Calculated properties

With hybrid DFT (HSE06), we obtain for orthorhombic SnZn4S3Se2 in Imm2, orthorhombic a density of 4.479 g/cm³, a mean distance to the nearest neighbour of 2.430 Å, a lattice constant a of 3.954 Å, a lattice constant b of 3.999 Å, a lattice constant c of 29.74 Å and a mean distance from the Sn site to its 4 nearest neighbours of 2.834 Å.

Calculations on monoclinic Fe2PtCu8 in C2/m, monoclinic with DFT (r2SCAN) yield a density of 10.21 g/cm³, a mean distance to the nearest neighbour of 2.519 Å, a lattice constant a of 13.28 Å, a lattice constant b of 3.578 Å, a lattice constant c of 5.760 Å and a β of the conventional cell of 104.5 °.

With DFT (r2SCAN), we obtain for Ga2Al2N3Sb in R3m a density of 4.984 g/cm³, a mean distance to the nearest neighbour of 2.009 Å, a lattice constant a of 3.140 Å, a lattice constant c of 41.81 Å and a mean distance from the N site to its 4 nearest neighbours of 1.925 Å.

Calculations on tetragonal Cd5CrNi2O8 in P4/mmm, tetragonal with DFT (r2SCAN) yield a density of 7.433 g/cm³, a mean distance to the nearest neighbour of 2.145 Å, a lattice constant a of 4.422 Å, a lattice constant c of 9.817 Å and a mean distance from the Cd site to its 6 nearest neighbours of 2.342 Å.

With DFT (r2SCAN), we obtain for rhombohedral Cd4SnSe2Te3 in R3m, rhombohedral a density of 6.889 g/cm³, a mean distance to the nearest neighbour of 2.955 Å, a lattice constant a of 4.225 Å, a lattice constant c of 51.87 Å and a mean distance from the Cd site to its 6 nearest neighbours of 2.967 Å.

Calculations on tetragonal Co4PtFe4 in I4/mmm, tetragonal with DFT (PBEsol) yield a density of 10.62 g/cm³, a mean distance to the nearest neighbour of 2.443 Å, a lattice constant a of 7.585 Å, a lattice constant c of 3.556 Å and a mean distance from the Fe site to its 12 nearest neighbours of 2.534 Å.

Calculations on tetragonal FeAlGe in I4mm, tetragonal with DFT (r2SCAN) yield a density of 6.627 g/cm³, a mean distance to the nearest neighbour of 2.509 Å, a lattice constant a of 3.154 Å, a lattice constant c of 7.829 Å and a shortest distance from Fe to another atom of 2.534 Å.

Calculations on orthorhombic K3TaSeTe3 in Cmc21, orthorhombic (ordered Cm structure with 39% unlike-atom pairs) with hybrid DFT (HSE06) yield a density of 4.066 g/cm³, a mean distance to the nearest neighbour of 2.852 Å, a lattice constant a of 12.87 Å, a lattice constant b of 11.16 Å and a lattice constant c of 8.643 Å.

With DFT (PBEsol), we obtain for C15 PuPt2 a density of 19.29 g/cm³, a mean distance to the nearest neighbour of 2.837 Å, a lattice constant a of 7.587 Å and a mean distance from the Pt site to its 6 nearest neighbours of 2.682 Å. In experiments on it, a = 7.633 Å (diffraction).

Calculations on monoclinic ordered In0.4Ga0.6N in Cm, monoclinic with hybrid DFT (HSE06) yield a density of 6.542 g/cm³, a mean distance to the nearest neighbour of 1.988 Å, a lattice constant a of 10.97 Å, a lattice constant b of 3.307 Å, a lattice constant c of 8.155 Å and a β of the conventional cell of 119.2 °.

Calculations on Na2AuBi3ZrS8 in C2/m with hybrid DFT (HSE06) yield a density of 5.462 g/cm³, a mean distance to the nearest neighbour of 2.609 Å, a lattice constant a of 13.71 Å, a lattice constant b of 7.955 Å, a lattice constant c of 8.619 Å and a β of the conventional cell of 128.1 °.

With hybrid DFT (HSE06), we obtain for orthorhombic Cs2TlPO4 in Imm2, orthorhombic a density of 5.345 g/cm³, a mean distance to the nearest neighbour of 2.032 Å, a lattice constant a of 5.995 Å, a lattice constant b of 8.970 Å, a lattice constant c of 6.529 Å and a mean distance from the Cs site to its 7 nearest neighbours of 3.150 Å.